Within PBEsol, LaY₂C₃O₉F₃ (Amm2, orthorhombic) (remark: doubtful) is found to have a hole effective mass (harmonic mean over directions) of 2.339 m_e.
Within PBEsol, YScGaN₃ (P3m1, trigonal) is found to have a formation enthalpy of -1.32 eV atom⁻¹.
rhombohedral BaTiO₃ was studied in PET-OMAD-S (machine-learned potential) (remark: without LO-TO splitting), where its top zone-centre optical mode equals 511 cm⁻¹. Measurements on it find a highest zone-centre phonon of 522 cm⁻¹ (single crystal, Raman scattering).
Within HISS, delafossite CuFeO2 (R-3m) is found to have a maximum site-projected spin moment of 4.240 μ_B. In the lab, it shows an ordered moment of 4.4 μB (for Fe, by neutron diffraction).
PtNi₅ (P6̄m2, hexagonal) ((0001) plane strained biaxially by +0.75%) was studied in PBEsol, where its theoretical bandgap equals 0.00 eV.
Within HSE06, stannite-type Cu₂CdGeTe₄ is found to have a formation enthalpy of -0.30 eV atom⁻¹.
MgS (I4̄m2, tetragonal) (keeping the MnS lattice) was studied in MACE-MPA-0 (machine-learned potential) (remark: doubtful), where its highest Γ-point phonon frequency of the simulation cell equals 318.5 cm⁻¹.
Within LDA, BaRhSi3 (I4mm) is found to have a formation enthalpy of -0.63 eV atom⁻¹.
SrBaNI (P-6m2) was studied in r²SCAN, where its cell volume per atom equals 29.4 Å³/atom.
Mn₂SnSe₄ (Cmmm, orthorhombic) was studied in TM, where its magnetic moment equals 0.00 Bohr magnetons per atom.
Within PBEsol, Ba₃P₂O₂S₆ (P3̄m1, trigonal) is found to have a cell volume per atom of 23.6 Å³/atom.
Within HSE12s, SrCO₃ (R3m, rhombohedral) (+2% strain along the [11̄00] axis, no transverse cell relaxation) (remark: without LO-TO splitting) is found to have a top zone-centre optical mode of 1522 cm⁻¹. Experiment gives unstrained SrCO3 (Pnma) a highest zone-centre phonon of 1546 cm⁻¹ (298 K, Raman spectroscopy).
YLuInO₂ (I4mm, tetragonal) was studied in PBEsol, where its near-Fermi-level density of states (DOS, window half-width ≈ 0.2 eV) equals 0.512 states/eV per atom, its GH equals 33.14 GPa, its Young's modulus (Voigt–Reuss–Hill average) equals 83.92 GPa, its elastic stiffness coefficient c11 equals 127.2 GPa, its elastic stiffness coefficient c12 equals 57.86 GPa and its elastic stiffness coefficient c13 equals 34.55 GPa.
Ti2IrAg (P4/mmm) (on the lattice of Sc2IrAg) was studied in r²SCAN, where its nearest-neighbor distance averaged over all atoms equals 2.857 Å and its mean distance between the titanium site and the 8 closest atoms equals 2.857 Å.
Within HSE06, WNbCu3Al3 (P4mm) is found to have a near-Fermi-level density of states (DOS, window half-width ≈ 0.2 eV) of 0.452 states/eV per atom.
In₅PSb₄ (R3m, rhombohedral) was studied in BEEF-vdW, where its formation enthalpy equals -0.09 eV atom⁻¹.
Within r²SCAN, MgIn₄GaO₈ (R3m, rhombohedral) is found to have a near-Fermi-level density of states (DOS, window half-width ≈ 0.4 eV) of 0.089 states/eV per atom, a highest Γ-point phonon frequency of the simulation cell of 569.2 cm⁻¹ and an E_mix (ref. MgGa₅O₈ and MgIn₅O₈, both F4̄3m) of 14.33 meV per atom.
Within OFR2, Pt₃Rh (P6₃/mmc, hexagonal) (remark: doubtful: it includes the strain energy of another functional's geometry) is found to have a formation enthalpy of 0.06 eV atom⁻¹.
CdO (Fm3̄m, cubic) (under biaxial strain of +2.4% in the (001) plane, other dimensions fixed) was studied in HSE06, where its total energy per atom referenced to zero strain equals 13.68 meV per atom and its mean biaxial stress (tension positive) equals 6.519 GPa.
cubic Ca₂Sn was studied in r²SCAN, where its crystal density equals 3.076 g/cm3, its nearest-neighbor distance averaged over all atoms equals 3.267 Å, its lattice parameter along the a axis equals 7.544 Å and its mean distance between the tin site and the 8 closest atoms equals 3.267 Å. In experiments on Ca2Sn (Pnma), the density is 3.47 g/cm³ (single crystal, 273 K).
Within vdW-DF3-opt2, Zn₃SeC₃ (P6̄m2, hexagonal) is found to have a near-Fermi-level density of states (DOS, window half-width ≈ 0.2 eV) of 0.362 states/eV per atom.
Within BEEF-vdW, Pb₂HgSnS₄ (Pmm2, orthorhombic) is found to have a near-Fermi-level density of states (DOS, window half-width ≈ 0.2 eV) of 0.118 states/eV per atom.
Within PBEsol, Cd₅S₃Te₂ (I4̄m2, tetragonal) is found to have an electron effective mass m* of 0.07 m_e.
Within LDA, Ti₃Zn₂Ga (P3̄m1, trigonal) is found to have a near-Fermi-level density of states (DOS, window half-width ≈ 0.2 eV) of 0.924 states/eV per atom.
Within r2SCAN+D3(BJ), SNF (P4̄2₁c, tetragonal) (at a pressure of 1 GPa) is found to have a lattice parameter along the a axis of 8.959 Å, a c-axis length of 4.078 Å, a crystal density of 2.641 g/cm3, a nearest-neighbor distance averaged over all atoms of 1.575 Å, a minimum first-shell distance around S of 1.545 Å and a longest S–neighbour distance in the first coordination sphere of 1.652 Å. Measurements on SNF (P-421c) at ambient pressure find a = 9.193, c = 4.299 Å (single crystal, X-ray diffraction). Measurements on SNF (tetragonal, P-421c) at ambient pressure find a density of 2.326 g/cm³ (293 K).
Within LDA, half-Heusler MgNiSb is found to have a near-Fermi-level density of states (DOS, window half-width ≈ 0.2 eV) of 0.461 states/eV per atom and a ⟨vF⟩ of 6.980 10⁵ m/s.
W₂GaP (P4mm, tetragonal) was studied in PBEsol, where its formation enthalpy equals -0.15 eV atom⁻¹.
RbTe (Pbam, orthorhombic) was studied in HSE06, where its theoretical bandgap equals 1.63 eV.
Ce2Co2Si3Ge3 (C2) was studied in SOGGA11, where its cell volume per atom equals 17.5 Å³/atom.
GePb2Si2C4Sn (P1) (+0.5% uniaxial strain along [001]) was studied in HSE06, where its lattice parameter along the a axis equals 5.087 Å, its b lattice parameter equals 6.028 Å, its c-axis length equals 6.216 Å, its crystal density equals 7.357 g/cm3, its nearest-neighbor distance averaged over all atoms equals 2.051 Å and its minimum first-shell distance around Sn equals 2.192 Å.
ZrFeRhGa (F4̄3m, cubic) (under biaxial strain of +1.5% in the (001) plane, other dimensions fixed) was studied in PBEsol (remark: without LO-TO splitting), where its top zone-centre optical mode equals 218 cm⁻¹.
Within LDA, MgTa₂Zr (P4mm, tetragonal) (keeping the MgHf₂Zr lattice) is found to have a near-Fermi-level density of states (DOS, window half-width ≈ 0.2 eV) of 1.410 states/eV per atom and a ⟨vF⟩ of 2.061 10⁵ m/s.